Calculated properties

| formula | space group | method | remark | result | experiment |
|---|---|---|---|---|---|
| orthorhombic CrOBr | Pmmn, No. 59 | r²SCAN+rVV10 | the magnetic order is undecided | net spin moment 1.00 Bohr magnetons per atom | - |
| monoclinic Tb2W2Ge2C | C2/m, No. 12 | PBEsol | - | formation energy from the elements -0.53 eV/atom | - |
| La/MgS(3 ML)/Si(110) | - | Our DFT code (r²SCAN) | - | electron Schottky barrier 0.645 eV | - |
| tetragonal KBa2AlTe4 | I-42m, No. 121 | HSE06 | - | calculated VBM–CBM gap 2.42 eV | - |
| Rb2CdO2 | Pbcn | r²SCAN | - | crystallographic density Dx 4.94 g/cm³; E_compound − E_competing phases -23 meV per atom; E_coh 2.90 eV/atom | - |
| tetragonal Ca(NH2)2 | I41/amd, No. 141 | HSE06 | - | calculated minimum direct band gap 4.34 eV | - |
| rhombohedral PbZn2TiO6 | R3, No. 146 | r²SCAN+rVV10 | - | formation energy from the elements -1.96 eV/atom | - |
| hexagonal RhB | P-6m2, No. 187 | r²SCAN+rVV10 | - | net spin moment 0.00 Bohr magnetons per atom | - |
| orthorhombic LaOs2B2 | Fddd, No. 70 | PBEsol | - | formation energy from the elements -0.41 eV/atom | - |
| Li3O(OH) | Ima2 | rev-vdW-DF2 | - | crystallographic density Dx 1.78 g/cm³; E_compound − E_competing phases 36 meV per atom | - |
| tantalum-doped WS2 with a dopant concentration of 10^20.62 cm⁻³, grown at 1100 °C with anion share 0.75 and a hydrogen partial pressure of 10^0 bar | - | VASP (PBEsol) | hydrogen from H2 or its compound with the anion, whichever gives it the lower chemical potential | log10 of the p-type carrier density in 1/cm³ 20.62; supersaturation of the dopant -0.289 eV | - |
| rhombohedral AlRhF6 | R-3, No. 148 | r²SCAN | - | hole self-trapping energy 0.91 eV; depth of the in-gap state of the self-trapped hole 1.93 eV | - |
| kyawthuite (BiSbO4) | - | r²SCAN | - | formation energy from the elements -1.52 eV/atom | - |
| hexagonal YbCuSb | P63/mmc, No. 194 | r²SCAN | - | formation energy from the elements -0.78 eV/atom | - |
| rhombohedral NpAs | R-3m, No. 166 | r²SCAN | - | crystallographic density Dx 9.82 g/cm³; E_compound − E_competing phases -281 meV per atom; E_coh 5.09 eV/atom; N(EF) 0.13 per eV per atom | - |
| MoSe2, doped with 10^20.6 cm⁻³ Ta and 10^16.3 cm⁻³ O, grown at 1100 °C with anion share 0 and 10^−4 bar of hydrogen, annealed at 675 °C | - | Our DFT code (r²SCAN) | in holes, at the solubility limit | log10 of the doping limit in cm⁻³ 20.98 | - |
| orthorhombic RaSrNi2Si2 | C2221, No. 20 | r²SCAN | - | crystallographic density Dx 5.67 g/cm³; E_compound − E_competing phases 27 meV per atom; E_coh 4.11 eV/atom; N(EF) 0.67 per eV per atom | - |
| rhombohedral TlAlO2 | R32, No. 155 | r²SCAN with spin-orbit coupling | - | electronic band gap Eg at the r²SCAN+SOC level 2.77 eV | - |
| Cu3VSe4 | P-43m | r²SCAN | - | electronic part of the relative permittivity (εel) 8.02 | - |
| cubic Cu3SnS4 | P-43m, No. 215 | r²SCAN | - | formation energy from the elements -0.43 eV/atom | - |
| monoclinic RbBa3(N3)Te3 | P21/c, No. 14 | r²SCAN | - | formation energy from the elements -1.32 eV/atom | - |
| CsK4F5 | I4/m | r²SCAN | - | atomic volume 20.6 Å³ per atom | - |
| orthorhombic ZnBe2O3(100) slab | Imm2, No. 44 | r²SCAN | - | surface energy per unit area 1.18 J/m^2 | - |
| C15 ScIr2 | - | r²SCAN | - | atomic volume 16.6 Å³ per atom | volume = 16.53 Å³/atom (diffraction) |